Relaxed structures from a DFT study of interstitial Ru in PbTiO3 (P4mm)

They can include metastable forms and reference structures, such as a clean host or a free molecule. Learned potentials proposed many of the starting structures, and made any amorphous part.

A periodic cell (O36Pb12RuTi12, charge +3, net moment 1 μB), relaxed in DD-RSH-CAM with forces of up to 0.15 eV/Å left:
61
Lattice="7.6846 -3.8423 4.4826 3.8423 7.6846 -4.4826 -3.8423 7.6846 4.4826" pbc="T T T"
O 3.815 6.093 -2.709
Ru 4.656 7.704 -1.702
O 5.766 6.175 -0.992
O 1.819 5.802 -0.601
O 1.908 2.085 -0.511
O 1.824 9.621 -0.544
Pb 3.935 4.029 0.042
Pb 3.999 11.364 0.045
Pb 7.696 3.9 0.14
Pb 7.682 7.686 0.137
Pb -0.05 11.412 0.101
Pb -0.064 7.669 0.228
Pb 3.633 7.693 0.609
O 2.022 0.017 1.198
O 3.906 2 1.533
O 5.751 0.009 1.622
O 7.669 1.928 1.638
Ti 2.085 2.008 1.747
O 1.879 3.848 1.689
O 5.776 3.926 1.678
O 9.433 3.894 1.681
O 7.642 5.865 1.735
O 1.849 11.554 1.715
Ti 2.089 13.395 1.734
O -0.026 1.647 1.772
O -0.018 5.76 1.791
O 3.807 5.768 1.763
O 5.672 7.698 1.795
O -0.021 9.613 1.79
O 3.81 9.628 1.764
O 1.894 7.692 1.885
Ti 5.801 1.966 2.07
Ti 9.576 2.001 2.166
Ti 1.873 5.684 2.244
Ti 5.796 5.773 2.247
Ti 9.563 5.757 2.22
Ti 5.798 9.598 2.242
Ti -1.913 9.666 2.249
Ti 1.873 9.703 2.228
Ti -1.923 5.701 2.292
O 1.914 1.558 3.501
O 5.751 -1.91 3.763
O 5.818 1.922 3.791
O 1.924 5.645 3.944
O 1.9 9.723 3.927
O 5.774 9.665 3.948
O -1.923 5.603 4.014
O 5.825 5.735 3.964
Pb 0.216 7.719 4.414
Pb 7.572 0.152 4.542
Pb 3.954 3.827 4.726
Pb 3.918 7.714 4.661
O 0.066 5.685 6.015
O 5.846 -0.03 6.226
O 1.977 3.774 6.153
O 3.884 5.779 6.196
O 5.799 7.739 6.218
O 3.862 1.845 6.285
O 5.735 3.824 6.349
Ti 1.951 5.778 6.534
Pb 3.68 3.916 8.834

A periodic cell (O36Pb12RuTi12, charge +6), relaxed in DD-RSH-CAM with forces of up to 0.17 eV/Å left:
61
Lattice="7.6846 -3.8423 4.4826 3.8423 7.6846 -4.4826 -3.8423 7.6846 4.4826" pbc="T T T"
O 3.829 5.749 -2.773
O 6.195 6.286 -1.132
O 1.89 5.671 -0.569
O 1.903 9.601 -0.613
O 1.965 2.076 -0.471
Pb 3.803 3.885 0.024
Pb 3.915 7.689 -0.022
Pb 7.603 3.83 0.137
Pb 11.261 3.84 0.055
Pb -0.033 7.713 0.14
Pb 7.656 7.748 0.672
O 2.046 0.023 1.322
O 3.872 9.562 1.539
O 3.926 1.684 1.59
O 3.877 5.82 1.565
O 1.859 7.688 1.613
O 2.012 11.553 1.585
Ti 1.789 13.366 1.625
O -0.021 1.895 1.723
O 2.001 3.822 1.674
O 7.603 5.823 1.713
O 5.778 7.703 1.689
O -0.058 9.628 1.721
Ti 1.846 1.99 1.793
O 9.505 3.795 1.75
O 5.669 3.857 1.825
O -0.061 5.754 1.769
O 7.546 1.826 1.859
Ti 1.976 5.792 2.043
Ti 1.963 9.596 1.994
Ti 9.496 1.882 2.204
Ti 5.649 5.723 2.232
Ti 9.587 5.678 2.167
Ti 5.634 9.649 2.223
Ti -1.905 5.852 2.254
O 5.395 -0.026 2.381
Ti 5.735 2.034 2.354
Ru 3.518 -0.102 2.538
O 2.298 1.395 3.465
O 2.001 5.856 3.742
O 1.966 9.543 3.701
O 5.586 5.815 3.949
O 5.551 9.654 3.939
O 5.684 -2.195 4.017
O -1.882 5.694 4.009
Pb 0.18 7.779 3.957
O 5.683 2.099 4.08
Pb 0.031 3.829 4.476
Pb 7.535 0.138 4.572
Pb 3.857 3.854 4.648
Pb 7.513 7.534 4.578
Pb 3.849 7.676 4.608
O 0.156 5.981 5.982
O 5.673 0.004 6.169
O 1.857 3.822 6.214
O 5.721 7.685 6.193
O 3.785 1.899 6.256
O 3.756 5.835 6.348
O 5.701 3.876 6.412
Ti 1.943 5.638 6.776
Ti 5.705 5.826 6.758

A periodic cell (O36Pb12RuTi12, charge +6, net moment 2 μB), relaxed in DD-RSH-CAM with forces of up to 0.12 eV/Å left:
61
Lattice="7.6846 -3.8423 4.4826 3.8423 7.6846 -4.4826 -3.8423 7.6846 4.4826" pbc="T T T"
O 3.824 5.72 -2.776
O 6.224 6.247 -1.146
O 1.911 5.676 -0.567
O 1.922 9.594 -0.613
O 1.968 2.072 -0.455
O 9.507 5.462 -0.439
Pb 11.259 3.791 0.028
Pb 3.825 3.902 -0.001
Pb 3.909 7.677 -0.019
Pb 7.591 3.839 0.123
Pb -0.025 7.723 0.145
Pb 7.66 7.71 0.682
O 1.988 0.011 1.31
O 3.989 1.606 1.52
O 3.881 9.554 1.527
O 2.022 3.822 1.642
O 3.876 5.82 1.561
O 1.872 7.686 1.599
O 2.048 11.55 1.574
Ti 1.793 13.37 1.628
O -0.033 1.906 1.703
Ti 1.798 1.999 1.682
O 7.598 5.789 1.74
O 5.774 7.692 1.709
O -0.061 9.634 1.728
O 9.517 3.782 1.758
O 5.645 3.853 1.814
O -0.068 5.763 1.761
O 7.553 1.82 1.882
Ti 1.973 5.787 2.024
Ti 1.971 9.593 1.99
Ti 9.508 1.88 2.208
Ti 5.638 5.721 2.24
Ti 9.583 5.663 2.168
Ti 5.635 9.646 2.225
Ti -1.911 5.851 2.252
Ti 5.764 2.043 2.365
Ru 3.499 -0.013 2.549
O 5.442 0 2.626
O 2.351 1.431 3.371
O 1.988 5.843 3.722
O 1.983 9.54 3.69
Pb 0.188 7.746 3.927
O 5.541 9.622 3.944
O -1.878 5.688 4.006
O 5.566 5.803 3.959
O 5.688 2.175 4.09
Pb 7.486 0.157 4.55
Pb 0.038 3.812 4.466
Pb 7.513 7.532 4.584
Pb 3.847 7.675 4.602
Pb 3.834 3.854 4.662
O 0.156 6.094 5.972
O 5.687 0 6.181
O 1.817 3.842 6.249
O 5.711 7.676 6.194
O 3.776 1.906 6.264
O 5.679 3.886 6.422
O 3.744 5.85 6.386
Ti 1.932 5.673 6.812
Ti 5.703 5.827 6.764

A periodic cell (O36Pb12RuTi12, charge +5, net moment 3 μB), relaxed in DD-RSH-CAM with forces of up to 0.14 eV/Å left:
61
Lattice="7.6846 -3.8423 4.4826 3.8423 7.6846 -4.4826 -3.8423 7.6846 4.4826" pbc="T T T"
O 3.974 5.863 -3.033
O 3.842 9.406 -2.462
O 5.581 7.655 -2.372
Ti 5.869 5.626 -2.322
Ru 3.654 7.49 -2.109
O 2.457 6.277 -1.196
O 1.865 1.854 -0.7
O 1.773 9.634 -0.665
O 5.721 5.536 -0.606
Pb 0.12 11.405 -0.004
Pb 3.818 3.874 0.149
Pb 7.497 3.914 0.051
Pb 0.071 7.688 0.095
Pb 7.602 7.773 0.155
Pb 3.896 11.47 0.176
Pb 3.891 7.733 0.606
O 9.691 3.963 1.461
O 5.771 0.013 1.645
Ti 9.462 1.79 1.613
O 7.671 1.931 1.71
O 5.701 3.818 1.717
O 0.057 5.789 1.667
O 7.632 5.752 1.689
O 0.017 9.563 1.664
O 1.909 11.479 1.68
O 3.781 1.846 1.794
O 1.863 3.831 1.847
O 3.806 5.778 1.767
O 1.966 7.681 1.767
O 5.737 7.681 1.836
O 3.858 9.607 1.837
Ti 9.482 5.869 2.1
Ti 5.71 1.899 2.16
Ti 5.757 5.689 2.233
Ti -1.835 5.76 2.152
Ti 1.857 9.609 2.222
Ti 1.981 2.011 2.345
Ti 1.867 5.712 2.274
Ti 5.79 9.632 2.317
O 5.93 -1.774 3.87
O 5.776 1.825 3.875
O 5.812 5.683 3.94
O -1.792 5.771 3.853
O 1.796 9.651 3.933
O 1.857 5.778 3.993
O 2.017 2.016 4.063
O 5.769 9.604 4.086
Pb 7.587 0.05 4.515
Pb 3.689 7.525 4.528
Pb 3.875 3.801 4.637
Pb 0.002 7.716 4.602
O 5.839 -0.004 6.139
O 5.727 3.817 6.211
O 3.843 5.75 6.161
O 5.793 7.685 6.155
O 0.001 5.777 6.266
O 3.835 1.889 6.35
O 1.962 3.829 6.402
Ti 5.807 5.758 6.548
Ti 1.922 5.82 6.642
Pb 3.935 3.963 8.293

A periodic cell (O36Pb12RuTi12, charge +4, atomic moments summing to 3.8 μB), relaxed in r2SCAN:
61
Lattice="7.6846 -3.8423 4.4826 3.8423 7.6846 -4.4826 -3.8423 7.6846 4.4826" pbc="T T T"
O 3.838 5.772 -2.636
Ru 3.845 7.685 -2.621
Ti 5.899 5.628 -2.31
O 1.906 1.907 -0.564
O 5.883 5.631 -0.556
O 1.816 5.651 -0.508
O 1.8 9.709 -0.519
Pb 3.864 11.509 0.05
Pb -0.006 3.833 0.072
Pb 7.666 3.817 0.054
Pb 3.881 3.856 0.077
Pb -0.01 7.681 0.101
Pb 7.674 7.699 0.063
Pb 3.832 7.651 0.298
O 5.75 7.665 1.65
O 3.834 9.595 1.621
O 5.775 0.028 1.677
O 3.858 1.903 1.728
O 7.675 1.926 1.722
O 5.748 3.828 1.732
O 7.666 5.746 1.713
O 0.01 5.765 1.739
O 3.838 5.766 1.68
O 1.942 7.683 1.677
O 0.004 9.6 1.716
O 1.925 11.516 1.687
O 1.914 0.001 1.847
O 1.92 3.853 1.768
O -0.001 1.913 1.863
O 9.614 3.841 1.856
Ti 1.895 9.607 2.126
Ti 5.744 9.587 2.072
Ti 9.47 1.792 2.226
Ti 5.773 1.922 2.192
Ti 2.06 2.048 2.228
Ti 5.76 5.724 2.159
Ti 1.898 5.772 2.169
Ti 9.462 5.885 2.216
O 5.791 9.641 3.84
O 5.785 -1.931 3.88
O -1.953 5.799 3.912
O 1.942 5.82 3.934
O 5.782 5.783 3.92
O 1.944 9.611 3.889
O 5.79 1.895 3.955
O 2.027 1.996 3.986
Pb 3.877 3.884 4.513
Pb 0.024 7.715 4.51
Pb 3.806 7.678 4.528
Pb 7.652 7.692 4.513
O 0.013 5.782 6.147
O 5.756 0.005 6.202
O 3.851 1.954 6.227
O 5.728 3.849 6.242
O 1.956 3.863 6.214
O 3.854 5.742 6.232
O 5.766 7.684 6.186
Ti 5.811 1.909 6.631
Ti 1.911 5.836 6.596
Ti 5.813 5.789 6.639
Pb 3.791 3.834 8.008
